We ran r²SCAN on the neutral tellurium vacancy (V_Te) (site 2 of 7) in Cd2Te7Zn5 [No. 160] (42 atoms per supercell) and found that its average outward breathing displacement of the defect's nearest neighbours is -0.033 angstrom and its max. displacement of host atoms is 1.066 angstrom. When a (11-20)-oriented BeCdSSe surface [No. 156] (9.5 Å thick film) is calculated with r2SCAN+rVV10 (remark: doubtful: it includes the strain energy of another functional's geometry), the surface formation energy is 0.15 J/m2. We ran optB88-vdW on a (110)-oriented ordered Sr1.5Ca0.5Zn surface [No. 123] (5.5 Å thick film) and found that its surface formation energy is 0.76 J/m2. We ran WC on a (001)-oriented MnSbTi surface [No. 129] (18.1 Å thick film) and found that its near-Fermi-level density of states (DOS, window half-width ≈ 0.2 eV) is 0.514 states/eV per atom. When a (100)-oriented MoO8TiV2 surface [No. 35] (9.7 Å thick film) is calculated with PET-OMat-S (machine-learned potential), the surface formation energy is 0.78 J/m2. When Co2NiPd3Ti6 [No. 65] is calculated with HSE, the computed band gap Eg is 0.00 eV. We ran HSEsol+SOC on the (010) surface of VNiGe [P21/m] (10.1 Å film) and found that its computed band gap Eg is 0.00 eV. We ran r²SCAN on zinc substituting for gallium (Zn_Ga) in GaIr7 [No. 225] (1/4 substitution) and found that its ΔE_sub is 0.29 eV. We ran r2SCAN+rVV10 on a (110)-oriented MgNi2Sc3 surface [No. 123] (8.9 Å thick film) and found that its surface formation energy is 1.41 J/m2. Experiment gives Cl3Cr (P3212) a volume of 22.60 Å³/atom (diffraction). We ran r2SCAN+rVV10 on rhombohedral Cl3Cr [No. 148] and found that its average volume per atom is 22.0 Å^3/atom. When the (100) surface of SrPdSb [I41md] (9.0 Å film) is calculated with TASK, the near-Fermi-level density of states (DOS, window half-width ≈ 0.2 eV) is 0.555 states/eV per atom. When Cu4La3O4S2SbSe2 [No. 107] is calculated with r²SCAN, the average volume per atom is 17.1 Å^3/atom. We ran GGA-PBEsol on La substituting for Y in CaYSn2 [P4/mmm] (10% La) and found that its near-Fermi-level density of states (DOS, window half-width ≈ 0.4 eV) is 0.606 states/eV per atom. When Br2Cl4CsRbRu [No. 119] is calculated with MACE-MPA-0 (machine-learned potential), the Hill-averaged shear modulus GH is 4.27 GPa, the polycrystalline Young's modulus (Hill) is 10.92 GPa, the maximum zone-centre phonon frequency ω_max of the modelled cell is 279.8 1/cm, the ΔE_mix vs. I4/mmm Rb2RuCl4Br2 and I4/mmm Cs2RuCl4Br2 is 3.013 meV/atom, the Hill-averaged Poisson ratio is 0.278 and the vL (polycrystal) is 2.008 km s⁻¹. When tellurium substituting for silicon (Te_Si) in 3C-CSi [No. 216] (1/16 substitution) is calculated with GGA-PBEsol, the ΔE_sub is 6.32 eV. We ran GGA-PBEsol on the neutral lanthanum vacancy (V_La) in Al2LaSi2 [No. 139] (45 atoms per supercell) and found that its near-Fermi-level density of states (DOS, window half-width ≈ 0.4 eV) is 0.473 states/eV per atom.